Calculated properties

r2SCAN+rVV10 run on Sr3AlAs3 [Cmce] finished: average volume per atom = 28.4 Å³ per atom [observed: volume = 28.48 Å³/atom (200 K, diffraction)]
r2SCAN run on Pr2C2Te [C2/c] finished: density = 6.22 g cm⁻³, signed distance to the hull of all other phases (positive above) = -63 meV atom⁻¹, DOS at the Fermi level = 0.24 per eV per atom